crystal	space group	system	measured	theory	remark	volume per atom [Å³ per atom]
cubic ordered Mg₀.₇₅Zn₀.₂₅O	Pm3̄m	-0.8% biaxial strain in the (001) plane	-	DFT (PBE)	-	9.7
MnFeCoIn	F-43m	-	-	PET-OMat-S (machine-learned potential)	-	13.4
orthorhombic Co4 Fe2 Mn1 Ni5	Pmmm	+2.4% uniaxial strain along [001]	-	MACE-MPA-0 (machine-learned potential)	-	11.3
monoclinic F3 La4 N3	P2/m	-	-	PET-MAD-S 1.6 (machine-learned potential)	-	17.7
Ni2AuSn	P4/mmm	+3.6% biaxial strain in the (001) plane	-	DFT (PBE)	-	15.1
Zr2Rh4AlPb	R-3m	-	-	rVV10	-	17.5
orthorhombic Ba2 F12 Ta1 Y1	C222	-1% uniaxial strain along [010]	-	PET-OMat-S (machine-learned potential)	-	16.0
Co3PdSi8	C2/m	-	-	DFT (PBEsol)	-	13.2
rhombohedral Al1 Ga1 Mg3 O6	R3m	+1% uniaxial strain along [0001]	-	r2SCAN+rVV10	-	10.8
In1 P1	-	-0.5% uniaxial strain along [110]	unstrained In1 P1 (F-43m): volume = 25.27 Å³/atom (diffraction)	DFT (PBEsol)	-	25.3
SiSn	R-3m	-	-	r2SCAN meta-GGA	-	27.1
orthorhombic Bi2 Na2 O3 S1	Imm2	at 2 GPa	-	DFT (PBE)	-	19.6
auricupride (Cu₃Au)	-	-	volume = 13.08 Å³/atom (diffraction)	revPBE	-	13.9
tetragonal Au1 C2 Fe4 P1	I4/mcm	-	-	DFT (PBE)	-	10.8
orthorhombic S2 Se1 Zn3	Imm2	-	-	MACE-MPA-0 (machine-learned potential)	-	21.3
tetragonal Bi1 Na1 Nb2 O6	P4mm	-	-	DFT (PBE)	-	13.4
SnSiO4	Pnc2	-	-	SevenNet-0 (machine-learned potential)	doubtful: it relaxed to a cell whose proportions differ from the given one's by over 8%	10.7
trigonal Cr1 Ni1 Se2	P3̄m1	at 2.5 GPa	-	PET-OMat-S (machine-learned potential)	-	16.2
hexagonal Br1 Co2 P1	P6̄m2	-1.5% biaxial strain in the (0001) plane	-	MACE-MPA-0 (machine-learned potential)	-	14.9
HfTiVN3	I4mm	+1.2% biaxial strain in the (001) plane	-	r2SCAN meta-GGA	-	10.3
YLuAl2O6	I-42m	-	-	SevenNet-l3i5 (machine-learned potential)	-	10.1
hexagonal Al1 C2 In1 Mn4	P6̄m2	-	-	DFT (PBE)	-	12.0
tetragonal Lu1 S4 V1	I4₁/amd	-2% uniaxial strain along [110]	-	DFT (PBEsol)	-	22.3
orthorhombic Ag3 In1 O2	Cmme	at 4 GPa	-	r2SCAN meta-GGA	-	16.7
1T-PtSe2	P-3m1	-4.5% biaxial strain in the (0001) plane	unstrained PtSe2 (P-3m1): volume = 20.18 Å³/atom (diffraction)	PBE+D3(BJ)	-	19.4
rhombohedral ordered ZnSe₀.₅Te₀.₅	R3m	+1% uniaxial strain along [0001]	-	DFT (PBEsol)	-	25.3
tetragonal ordered Sn₀.₅Ge₀.₅O	P4/nmm	-	-	rev-vdW-DF2	-	16.1
tetragonal ordered Ga₀.₅Al₀.₅Bi	P4̄m2	-	-	r2SCAN meta-GGA	-	32.2
AlTaO4	P-4m2	-	AlTaO4 (C2/m): volume = 11.73 Å³/atom (diffraction)	DFT (PBEsol)	-	9.7
monoclinic C1 Ge1 Si10	Cm	-	-	DFT-LDA	-	18.0
SnSi3C2Ge2	Cm	+1% uniaxial strain along [001]	-	GFN1-xTB (tight binding)	-	17.1
rhombohedral B2 Co1 O6 Sn1	R3̄	-	-	PBE+U	-	10.0